Simulation summary

crystal; space group; system; theory; remark; result; expt.
BaPb2S3(130) slab; #71; -; r²SCAN+rVV10; -; surface energy 0.4 J/m2; -
Mn3SnC; Pm-3m; -; DFT (r2SCAN); -; "largest atomic moment 3.04 μB; magnetisation 0.00 T; size of the spin polarisation at Fermi level 0.00 %; lead of parallel spins over the best other order -86 meV per magnetic atom"; ordered moment = 2.4 μB (cubic antiperovskite, powder, for Mn, neutron diffraction), saturation moment per atom = 0.234 μB (cubic antiperovskite, powder, 5 K, SQUID magnetization)
Zr2SiAs; P63/mmc; (10-12) surface; DFT (r2SCAN); -; work function 3.1 eV; -
NiRhP6; #12; -; DFT (r2SCAN); -; bulk modulus 138 GPa; -
delta′-SrSiO3; P21/c; -; DFT (r2SCAN); -; bulk modulus 86 GPa; SrSiO3 (Pm-3m): bulk modulus = 211 GPa (diamond-anvil cell P-V data)
Hf5As4(010) slab; #64; -; DFT (r2SCAN); -; work function 3.6 eV; -
CsY2Te3; P-3m1; (0001) surface; r²SCAN+rVV10; -; work function 1.7 eV; -
Ho7FeI12; #148; -; hybrid DFT (HSE06); 4f levels left out; theoretical least direct gap 0.59 eV; -
TlRhTe2; #166; -; r²SCAN+rVV10; -; formation energy -0.4 eV/atom; -
Zn3V2O8; #64; -; r²SCAN+U; -; magnetic moment 0.0 μB/atom; -
ScAlO3; #161; -; DFT (r2SCAN); without LO-TO splitting; highest zone-center phonon 719 cm-1; -
Cd27Te23Se4; F-43m; -; r²SCAN+rVV10; -; magnetic moment 0.0 μB/atom; -